| crystal | space group | case | method | remark | result | experiment |
|---|---|---|---|---|---|---|
| AlB2-type TiB2 | P6/mmm | +2.4% biaxial strain in the (10-10) plane | DFT-PBEsol | without LO-TO splitting | top optical phonon 898 cm⁻¹ | - |
| CsVSe3 | C2221 | - | DFT-HSE06 | - | calculated band gap 0.00 eV | - |
| ordered TaGe0.75Sn0.25 | Pm | - | HISS+SOC | - | density of states within about 0.2 eV of the Fermi level 0.397 states/eV per atom | - |
| bcc W | - | -0.5% uniaxial strain along [111] | TM | - | density of states within about 0.2 eV of the Fermi level 0.423 states/eV per atom; mean Fermi velocity 8.109 10⁵ m/s; Drude plasma energy (mean over directions) 7.362 eV; Drude plasma energy (in the basal plane) 7.353 eV; Drude plasma energy (along c) 7.379 eV; resistivity times mean free path, ρλ (mean over directions) 8.939 10⁻¹⁶ Ω m² | W (Im-3m): product of resistivity and mean free path = 10.1 10⁻¹⁶ Ω m² (film, by Fuchs' model, Fuchs-Sondheimer fit of resistivity against thickness); unstrained W (Im-3m): plasma energy = 7 eV (infrared surface-wave interferometry), plasma energy = 6.2 eV (295 K, Drude fit), plasma energy = 6.4 eV |
| Sr4ZnAu | P4/mmm | - | DFT-HSE06 | without LO-TO splitting | top optical phonon 115 cm⁻¹ | - |
| Sc4MoAl3 | I4/mmm | - | HISS | - | calculated band gap 0.00 eV | - |
| HfTi2N | Cmmm | - | DFT-PBEsol | - | density 8.287 g/cm³; mean distance to the nearest neighbour 2.095 Å; lattice constant a 4.544 Å; lattice constant b 8.393 Å; lattice constant c 3.029 Å; mean distance from the N site to its 6 nearest neighbours 2.114 Å | - |
| NbRh3Al2 | P4/mmm | - | DFT-r2SCAN | - | density of states within about 0.2 eV of the Fermi level 0.321 states/eV per atom | - |
| AgCuMn2O4 | P-6m2 | - | DFT-PBEsol | not the ground state | energy of formation -1.13 eV per atom | - |
| ScZnNiIn | F-43m | - | DFT-PBEsol | without LO-TO splitting | top optical phonon 240 cm⁻¹ | - |
| HfZr2PbO8 | I-42m | at 7.5 GPa | DFT-r2SCAN | - | volume 11.2 Å³ per atom | - |
| Sc2InYN4 | C2/m | - | DFT-PBEsol | doubtful | mean electronic relative permittivity 9.711; long-wavelength refractive index (mean over directions) 3.116 | - |
| rhombohedral BiAlO3 | - | - | DFT-PBEsol | - | lowest optical phonon at the zone centre (negative if imaginary) 81.43 cm⁻¹; mean electronic relative permittivity 6.206; long-wavelength refractive index (mean over directions) 2.491; birefringence (extraordinary less ordinary index) -0.062 | - |
| YAlOSe2 | P4/nmm | - | DFT-PBEsol | - | energy of formation -1.95 eV per atom | - |
| BaSrLuAsO6 | F-43m | - | r²SCAN+D3(BJ)-ATM | - | mean electronic relative permittivity 4.046; long-wavelength refractive index (mean over directions) 2.011; birefringence (extraordinary less ordinary index) 0.000 | - |
| BaIrNiCu | R3m | +1.6% biaxial strain in the (0001) plane | r²SCAN+rVV10 | - | volume 21.2 Å³ per atom | - |
| H2HgNCl | Pmma | +1% uniaxial strain along [010] | MACE-MPA-0+D3(BJ) (machine-learned potential) | - | volume 15.7 Å³ per atom | - |
| Cs2RbZn3H9 | R-3m | - | DFT-r2SCAN | - | density 4.296 g/cm³; mean distance to the nearest neighbour 2.123 Å; lattice constant a 5.997 Å; lattice constant c 20.72 Å; mean distance from the Zn site to its 6 nearest neighbours 1.914 Å | - |
| KBiSe2 | R3m | at 6 GPa | DFT (LDA) | - | volume 25.6 Å³ per atom | KBiSe2 (R-3m) at ambient pressure: volume = 30.22 Å³/atom (298 K, diffraction) |
| Nb3CuAu2Zn6 | Cmmm | -3.6% uniaxial strain along [010] | optB88-vdW | - | density of states within about 0.4 eV of the Fermi level 0.420 states/eV per atom | - |
| Ag2N2C2SO | Pm | - | rVV10 | - | mean electron mass 0.76 electron masses | - |
| HfTi2O | Cmmm | - | AM05 | - | density of states within about 0.2 eV of the Fermi level 0.499 states/eV per atom; mean Fermi velocity 3.358 10⁵ m/s | - |
| Al2In2PAsSb2 | Cm | -0.5% uniaxial strain along [100] | DFT-HSE06 | - | lattice constant a 14.21 Å; lattice constant b 4.280 Å; lattice constant c 7.441 Å; density 4.716 g/cm³; mean distance to the nearest neighbour 2.539 Å; shortest distance from In to its first shell of neighbours 2.553 Å | - |
| Cs2MoO2S2 | C2/c | -1.2% biaxial strain in the (001) plane | DFT-PBEsol | - | energy relative to the unstrained cell 0.706 meV/atom; mean in-plane stress, positive in tension -0.354 GPa | - |